Simulation summary

trigonal Te (P3121) / DFT-r2SCAN / calculated band gap 0.52 eV; vs experiment: band gap 0.33 eV (298 K)
Sr2AlNbO6 (strontium aluminum niobate) (P4/mmm) / DFT-r2SCAN / lattice constant a 3.931 Å / lattice constant c 7.791 Å / density 5.395 g/cm³ / mean distance to the nearest neighbour 2.083 Å / shortest distance from O to its first shell of neighbours 1.941 Å / longest distance from O to its first shell of neighbours 1.965 Å
Sr2HfPbO6 (C2/m) / DFT-r2SCAN / volume 14.2 Å³/atom
WTiC2 (R-3m) / DFT-PBE / density of states within about 0.2 eV of the Fermi level 0.318 states/eV per atom / mean Fermi velocity 5.915 10⁵ m/s
ZrWS4 (P-6m2) / GFN1-xTB (tight binding) (remark: doubtful: it relaxed to a cell whose proportions differ from the given one's by over 8%) / bulk modulus 58 GPa
Sc2VIr5B2 (P4/mbm) / DFT-PBE / lattice constant a 9.291 Å / lattice constant c 3.160 Å; vs experiment: a = 9.29, c = 3.116 Å (X-ray diffraction)
Sn2HfSiO8 (Cmm2), using the Sn2GeSiO8 cell parameters / PBE0 / calculated smallest direct gap 5.356 eV
Mg2SnSiN4 (I-4), biaxially strained by -1.5% in the (100) plane / DFT-PBE / energy relative to the unstrained cell 4.003 meV/atom / mean in-plane stress, positive in tension -3.403 GPa
LaPdInO4 (I4mm), at p = 4 GPa / DFT-PBE / change in volume -2.967 %
NiP2F12 (I-42d) / PBE+U / volume 12.9 Å³/atom
Zr5C2N3 (C2/m), +1.5% uniaxial strain along [100], other dimensions held / DFT-r2SCAN / density of states within about 0.2 eV of the Fermi level 0.271 states/eV per atom / energy relative to the unstrained cell 3.949 meV/atom / uniaxial stress, positive in tension 6.863 GPa
KEuPd5Cu5 (Cmm2) / PET-OMat-S (machine-learned potential) (remark: without LO-TO splitting) / highest zone-center phonon frequency 272 cm-1
NbZr2CN2 (I4mm), on the lattice of HfZr2CN2 / DFT-PBE / mean distance to the nearest neighbour 2.265 Å / mean distance from the Nb site to its 6 nearest neighbours 2.298 Å
W2CrN3 (P-6m2) / DFT-PBE (remark: not the ground state; doubtful) / Drude plasma energy (along c) 3.990 eV
CsCaH3 (cesium calcium hydride) (Pm-3m), biaxially strained by +2% in the (111) plane / r2SCAN+D4 / hole mass (harmonic mean over directions) 0.965 m_e / energy relative to the unstrained cell 2.807 meV/atom / mean in-plane stress, positive in tension 1.133 GPa
NiPdGe2Co4O8 (C2/m) / DFT-PBE / volume 10.4 Å³/atom
PbZn2I6 (R3m) / PBE+D3(BJ) / mean electron effective mass 0.41 m_e
ordered In0.25Al0.75Sb (Amm2), ε = +2% along [001], all other strain components zero / HSE06@PBE / calculated band gap 1.17 eV
MnZnS2 (Cm) / PET-OMat-S (machine-learned potential) / bulk modulus 62 GPa
Ba2Mn3As2O2 (I-4m2) / DFT-r2SCAN (remark: doubtful) / spin polarisation near the Fermi level -51.83 %
ordered Sc0.8Al0.2N (I4/mmm) / WC (remark: doubtful: the gap is so narrow that the bands may be crossed or inverted) / calculated smallest direct gap 0.061 eV
GeSc2Te4 (Cmme) / SevenNet-0 (machine-learned potential) / formation energy -0.85 eV/atom
ordered Mg0.5Zn0.5O (P3m1) / r2SCAN+rVV10 / hole mass (harmonic mean over directions) 0.989 m_e
Mg2GeSiO6 (R3) / HSE06@PBE / calculated band gap 6.54 eV